Simulation summary

[B3LYP] CaCu₃Si₄O₁₂ (space group No. 204): Poisson's ratio νH in the Hill approximation = 0.223, isotropic aggregate VP = 9.766 km/s, transverse acoustic velocity vT in polycrystalline form = 5.829 km/s, elastic Debye temperature θD = 940.5 K
[DFT-PBEsol] EuCuGa₂ (space group No. 63): Poisson's ratio νH in the Hill approximation = 0.289, isotropic aggregate VP = 3.709 km/s, transverse acoustic velocity vT in polycrystalline form = 2.019 km/s, elastic Debye temperature θD = 252.4 K
[DFT (r2SCAN)] Ti₃AlC (space group No. 221): Poisson's ratio νH in the Hill approximation = 0.228, isotropic aggregate VP = 8.549 km/s, transverse acoustic velocity vT in polycrystalline form = 5.072 km/s, elastic Debye temperature θD = 686.2 K; vs lab value: Poisson's ratio = 0.25 (powder)
[DFT (r2SCAN)] Fe₉AlGa₂ (space group No. 164): Poisson's ratio νH in the Hill approximation = 0.361, isotropic aggregate VP = 5.588 km/s, transverse acoustic velocity vT in polycrystalline form = 2.605 km/s, elastic Debye temperature θD = 380.6 K
[hybrid DFT (HSE06)] NbNi5 (space group F-43m): Poisson's ratio νH in the Hill approximation = 0.300
[DFT-PBEsol] Sc4As3Se (space group Pm-3m): Poisson's ratio νH in the Hill approximation = 0.236, isotropic aggregate VP = 5.849 km/s, transverse acoustic velocity vT in polycrystalline form = 3.437 km/s, elastic Debye temperature θD = 419.8 K
[SevenNet-0 (machine-learned potential)] Mo₃Co (space group No. 223): Poisson's ratio νH in the Hill approximation = 0.383, isotropic aggregate VP = 6.124 km/s, transverse acoustic velocity vT in polycrystalline form = 2.664 km/s, elastic Debye temperature θD = 364.8 K
[DFT-PBEsol] LaCu₄In (space group No. 216): Poisson's ratio νH in the Hill approximation = 0.324
[DFT (r2SCAN)] Co₃CuNi (space group No. 8): Poisson's ratio νH in the Hill approximation = 0.315, isotropic aggregate VP = 5.867 km/s, transverse acoustic velocity vT in polycrystalline form = 3.048 km/s, elastic Debye temperature θD = 458.5 K
[DFT-PBEsol] Ba2CoVO6 (space group Fm-3m) (remark: doubtful): Poisson's ratio νH in the Hill approximation = 0.210, isotropic aggregate VP = 5.041 km/s
[DFT (r2SCAN)] A15 V3Pt (space group Pm-3n): Poisson's ratio νH in the Hill approximation = 0.299, isotropic aggregate VP = 6.018 km/s, transverse acoustic velocity vT in polycrystalline form = 3.223 km/s, elastic Debye temperature θD = 448.0 K
[hybrid DFT (HSE06)] Pd₂AgSn (space group No. 225): Poisson's ratio νH in the Hill approximation = 0.407
[DFT-PBEsol] V₂MoFe (space group No. 51): Poisson's ratio νH in the Hill approximation = 0.321, isotropic aggregate VP = 6.683 km/s, transverse acoustic velocity vT in polycrystalline form = 3.431 km/s, elastic Debye temperature θD = 490.0 K
[BEEF-vdW] VCo₃Se₄ (space group No. 215): Poisson's ratio νH in the Hill approximation = 0.322
[hybrid DFT (HSE06)] Ir7Ga (space group Fm-3m): Poisson's ratio νH in the Hill approximation = 0.251
[DFT (r2SCAN)] MnFe₂PtNi₄ (space group No. 38): Poisson's ratio νH in the Hill approximation = 0.314, isotropic aggregate VP = 5.372 km/s, transverse acoustic velocity vT in polycrystalline form = 2.800 km/s, elastic Debye temperature θD = 407.1 K
[DFT-PBEsol] B2 CoAl: Poisson's ratio νH in the Hill approximation = 0.236, isotropic aggregate VP = 7.538 km/s, transverse acoustic velocity vT in polycrystalline form = 4.433 km/s, elastic Debye temperature θD = 652.9 K; vs lab value: Debye temperature = 630 K (calorimetric, adiabatic low-temperature calorimetry)
[DFT-PBEsol] Li₂ZnSi (space group No. 216): Poisson's ratio νH in the Hill approximation = 0.156, isotropic aggregate VP = 6.350 km/s, transverse acoustic velocity vT in polycrystalline form = 4.053 km/s, elastic Debye temperature θD = 559.2 K
[DFT-PBEsol] Cr₂CuAgSbS₆ (space group No. 5): Poisson's ratio νH in the Hill approximation = 0.383, isotropic aggregate VP = 4.335 km/s, transverse acoustic velocity vT in polycrystalline form = 1.890 km/s, elastic Debye temperature θD = 229.2 K
[DFT-PBEsol] Mn₂Co₃PtNi₂ (space group No. 65): Poisson's ratio νH in the Hill approximation = 0.263, isotropic aggregate VP = 5.784 km/s, transverse acoustic velocity vT in polycrystalline form = 3.280 km/s, elastic Debye temperature θD = 485.8 K
[hybrid DFT (HSE06)] Sc₂Co₃RhSn₂ (space group No. 69): Poisson's ratio νH in the Hill approximation = 0.229, isotropic aggregate VP = 5.007 km/s, transverse acoustic velocity vT in polycrystalline form = 2.967 km/s, elastic Debye temperature θD = 389.3 K
[DFT (r2SCAN)] CaCu3Ge4O12 (space group Im-3): Poisson's ratio νH in the Hill approximation = 0.252, isotropic aggregate VP = 8.174 km/s, transverse acoustic velocity vT in polycrystalline form = 4.710 km/s, elastic Debye temperature θD = 737.6 K
[DFT-PBEsol] YRhZn4 (space group F-43m): Poisson's ratio νH in the Hill approximation = 0.274, isotropic aggregate VP = 5.051 km/s, transverse acoustic velocity vT in polycrystalline form = 2.817 km/s, elastic Debye temperature θD = 377.5 K
[DFT-PBEsol] FrK2As (space group Fm-3m): Poisson's ratio νH in the Hill approximation = 0.294, isotropic aggregate VP = 2.397 km/s, transverse acoustic velocity vT in polycrystalline form = 1.294 km/s, elastic Debye temperature θD = 130.6 K
[DFT (r2SCAN)] ordered Mg₀.₂₅Cd₀.₇₅Te (space group No. 215): Poisson's ratio νH in the Hill approximation = 0.343, isotropic aggregate VP = 3.355 km/s, transverse acoustic velocity vT in polycrystalline form = 1.639 km/s, elastic Debye temperature θD = 167.8 K
[DFT-PBEsol] ordered PuSe₀.₅S₀.₅ (space group No. 123): Poisson's ratio νH in the Hill approximation = 0.269, isotropic aggregate VP = 3.575 km/s, transverse acoustic velocity vT in polycrystalline form = 2.011 km/s, elastic Debye temperature θD = 235.8 K
[DFT-PBEsol] Pt4NiAl2Co3 (space group Amm2): Poisson's ratio νH in the Hill approximation = 0.305, isotropic aggregate VP = 5.074 km/s, transverse acoustic velocity vT in polycrystalline form = 2.689 km/s, elastic Debye temperature θD = 381.7 K
[DFT-PBEsol] Co₃IrGa₄ (space group No. 47): Poisson's ratio νH in the Hill approximation = 0.353, isotropic aggregate VP = 5.195 km/s, transverse acoustic velocity vT in polycrystalline form = 2.474 km/s, elastic Debye temperature θD = 360.5 K
[DFT-PBEsol] CuFeCoSn₂ (space group No. 51): Poisson's ratio νH in the Hill approximation = 0.283, isotropic aggregate VP = 4.991 km/s, transverse acoustic velocity vT in polycrystalline form = 2.746 km/s, elastic Debye temperature θD = 369.1 K
[DFT-PBEsol] ordered Li₂S₀.₅Se₀.₅ (space group No. 123) (remark: doubtful): Poisson's ratio νH in the Hill approximation = 0.198
[DFT-PBEsol] Ca4FeMnNiC5 (space group Cm): Poisson's ratio νH in the Hill approximation = 0.309, isotropic aggregate VP = 6.194 km/s, transverse acoustic velocity vT in polycrystalline form = 3.254 km/s, elastic Debye temperature θD = 435.1 K
[DFT-PBEsol] Sr₃AlO (space group No. 221): Poisson's ratio νH in the Hill approximation = 0.281, isotropic aggregate VP = 4.374 km/s, transverse acoustic velocity vT in polycrystalline form = 2.415 km/s, elastic Debye temperature θD = 267.6 K